Computed values

| formula | space group | system | theory | calculated energy gap [eV] | measured |
|---|---|---|---|---|---|
| BAl3P2As2 | #35 | - | HSE12s | 1.35 | - |
| PtS2 | #166 | at 2 GPa | DD-r2SCANH | 1.71 | PtS2 (P-3m1) at ambient pressure: band gap = 0.7 eV (powder, quoted from Hulliger) |
| Sr2Pt3LiSb4 | #115 | - | vdW-DF-C09 | 0.00 | - |
| GaAl4N5 | #87 | -3% uniaxial strain along [100] | LDA | 3.15 | - |
| MgZnMo2P4 | #164 | - | PBEsol | 0.00 | - |
| GaB4P5 | #160 | - | GFN1-xTB (tight binding) | 0.22 | - |
| Cs4Na2SbP | P-6m2 | - | r2SCAN0 | 1.76 | - |
| Zn7HgSe7Te | P3m1 | - | PBE0 | 1.77 | - |
| Cr2Te2BrI | #25 | spins alternating (010) planes | HSE03 | 0.00 | - |
| COS | #160 | at 3 GPa | HSE06+D3 | 5.63 | - |
| Nb8Sn3AuC4 | #44 | at 6 GPa | LDA | 0.00 | - |
| SnGe8C | #160 | - | r2SCAN | 0.00 | - |